First-principles data

SnSe2, sheet | DFT (PBEsol) | harmonic average of the effective mass of holes over crystal directions 0.347 m0
zinc-blende GaN (space group F-43m), +3% biaxial strain in the (001) plane, other dimensions held | r2SCAN meta-GGA (remark: without LO-TO splitting) | maximum zone-center phonon frequency (no LO-TO splitting) 500 1/cm [experiment: unstrained GaN (F-43m): highest zone-centre phonon 552 cm⁻¹]
HfAu2 (space group I4/mmm), at 2 GPa | MACE-MPA-0 (machine-learned potential) | atomic volume 18 A^3/atom
elpasolite AgInCs2Cl6 | PET-OMat-S (machine-learned potential) | atomic volume 30 A^3/atom [experiment: volume 28.68 Å³/atom (213 K, diffraction)]
SiC (space group P-6m2), +1.2% biaxial strain in the (0001) plane | r²SCAN+rVV10 (remark: without LO-TO splitting) | maximum zone-center phonon frequency (no LO-TO splitting) 979 1/cm [experiment: unstrained SiC (3C (zinc blende), F-43m): highest zone-centre phonon 797.5 cm⁻¹ (292 K, FTIR reflectance)]
B20 CoSi (space group P2_13) | PET-OMAD-S (machine-learned potential) | atomic volume 11 A^3/atom
ZnMgO2 (space group Cm), +1% biaxial strain in the (010) plane | HSE06@PBE | calculated minimum direct energy gap 3.565 eV [experiment: ZnMgO2 (alloy, P63mc): band gap 4.5 eV (film)]
cristobalite-like GeSe2 (space group I-42d), -2.4% uniaxial strain along [100], other dimensions held | DFT (PBEsol) | average nearest-neighbor distance ⟨dNN⟩ 2.373 angstrom | shortest bond length from Ge to its first coordination sphere 2.371 angstrom | maximum first-shell bond length around germanium 2.376 angstrom
Y3ScAl2N6 (space group Pmmm) | DFT (PBEsol) | calculated band gap Eg 0.4 eV
B20 RuSi | HSE06 hybrid DFT | calculated band gap Eg 0.8 eV [experiment: band gap 0.31 eV (activated resistivity)]
Zn6SeTe5 (space group P3m1), +1% uniaxial strain along [1-100] | r2SCAN meta-GGA | harmonic average of the effective mass of holes over crystal directions 0.287 m0
NbBiP2I2 (space group P2/m) | r²SCAN+rVV10 | near-Fermi-level density of states (DOS, window half-width ≈ 0.2 eV) 0.431 states/eV per atom
RuZrSr2O6 (space group P4/mmm), -1% uniaxial strain along [001] | DFT (PBEsol) (remark: doubtful) | near-Fermi-level density of states (DOS, window half-width ≈ 0.2 eV) 0.417 states/eV per atom | maximum spin magnetic moment on a single atom 0.264 μ_B | E(ε) − E(0) 1.275 meV/atom
Sn3Mo2S10 (space group C2/m) | rev-vdW-DF2 | atomic volume 21 A^3/atom
NdRbTe2 (space group R-3m) | WC | near-Fermi-level density of states (DOS, window half-width ≈ 0.2 eV) 3.996 states/eV per atom | Fermi-surface average of vF 0.263 10⁵ m/s | spin polarization near the Fermi level 100 % | maximum spin magnetic moment on a single atom 3.207 μ_B
GaAg2Ba (space group R-3m) | DFT (PBEsol) | atomic volume 26 A^3/atom
Zn3Cd4MgO8 (space group Pm), +2.4% uniaxial strain along [001], other dimensions held | DFT-LDA | electron band mass 0.09 m0
Fe4GdSrO7 (space group P2_1) | PBE+U | ΔHf -2.2 eV atom⁻¹
Zn3CdO4 (space group P-43m) | DFT-LDA | atomic volume 12 A^3/atom
Li6CS (space group P-6m2), +3% biaxial strain in the (0001) plane | r2SCAN meta-GGA | near-Fermi-level density of states (DOS, window half-width ≈ 0.2 eV) 0.079 states/eV per atom
wurtzite CdSe (space group P63mc) | WC | calculated band gap Eg 0.4 eV [experiment: band gap 1.74 eV (hexagonal)]
SnIn2CdSb4 (space group Cm), +1.5% biaxial strain in the (001) plane | DFT (PBE) (remark: doubtful) | near-Fermi-level density of states (DOS, window half-width ≈ 0.2 eV) 0.048 states/eV per atom
Ge2SbScTe5 (space group P3m1) | HSEsol | calculated band gap Eg 0.6 eV
Mn2Co4GeSb (space group R-3m) | rVV10 | atomic volume 13 A^3/atom